compound; symmetry; case; functional; remark; result; measured
Sb; Fm-3m; -; PET-OMat-S (machine-learned potential); -; volume per atom 27.4 Å³/atom; volume 24.49 Å³/atom (diffraction)
rhombohedral Al5As4Sb; R3m, No. 160; germanium substituting for aluminum (Ge_Al) (site 1 of 5), 1 out of 20; PBEsol; doubtful: the moment doesn't fit the electron count, so bands are partly filled on this k-mesh; "net spin magnetic moment per cell 0.557 μ_B; maximum site-projected spin moment 0.084 μ_B"; -
monoclinic Na2LiSc3S6; P2/m, No. 10; zirconium substituting for scandium (Zr_Sc) (site 1 of 2), 1 out of 6; PBE; doubtful; "net spin magnetic moment per cell 0.176 μ_B; maximum site-projected spin moment 0.035 μ_B"; -
hexagonal WS2 (tungsten disulfide); P6_3/mmc, No. 194; 2D sheet, layer count 3; SevenNet-l3i5+D3(BJ) (machine-learned potential); -; energy of cleavage 0.56 J m⁻²; -
Cs2Y2Cd2TeSe5; Amm2; -; PET-OMat-S+D3(BJ) (machine-learned potential); -; formation energy -1.32 eV per atom; -
rhombohedral BiSbI6; R3, No. 146; -; PBEsol+D3; -; CBM effective mass 0.49 m0; -
rhombohedral CoNiSi4; R-3m, No. 166; neutral nickel vacancy (V_Ni), 24-atom supercell, referenced to the pure elements; PW91; doubtful: it includes the strain energy of another functional's geometry; E_form 2.47 eV; -
tetragonal Co2CdSi; P4/mmm, No. 123; -; PBE; -; minimum optical phonon frequency ω_min at the Γ point (imaginary modes negative) 105.1 cm-1; -